According to PBEsol, LaB<sub>12</sub>Pb [P4/mmm, #123] (ε<sub>biax</sub> = +1% in the (001) plane) has a cell length a of 4.202 Å, a unit-cell parameter c of 8.328 Å, a D<sub>calc</sub> of 5.374 g/cm3, a mean nearest-neighbour distance of 1.884 Å, a shortest bond length from La to its first coordination sphere of 3.065 Å and a maximum distance from La to its first-shell neighbors of 3.085 Å. According to PBEsol, InGa<sub>5</sub>N<sub>6</sub> [Cm, #8] (+2% [001] uniaxial strain) has an average electron effective mass of 0.13 m_e. According to GFN1-xTB (tight binding), ordered Zr<sub>0.25</sub>Ti<sub>0.75</sub>O<sub>2</sub> [P2, #3] has a theoretical band-gap energy of 1.9 eV. According to SevenNet-0 (machine-learned potential), Nb3RuCN2 [I4mm] has a ΔH<sub>f</sub> of -0.4 eV/atom. At the r2SCAN level, Y<sub>4</sub>Sc<sub>2</sub>InGaN<sub>8</sub> [Cm, #8] (ε<sub>biax</sub> = -1.2% in the (001) plane) shows a theoretical smallest valence-to-conduction band gap at the same k-point of 1.253 eV. According to r2SCAN, Ga2B3N3P2 [Cm] (on the lattice of Al2B3N3P2) has a mean nearest-neighbour distance of 1.715 Å and a mean first-shell distance at the Ga site of 1.939 Å. When SnTe (rock salt, Fm-3m) is measured, the band gap is 0.18 eV. According to PBE, SnTe [Cmcm, #63] has a theoretical band-gap energy of 0.0 eV. According to r2SCAN, CuCrTiSe4 [Ima2] has a net magnetic moment μ of 0.4 Bohr magnetons per atom.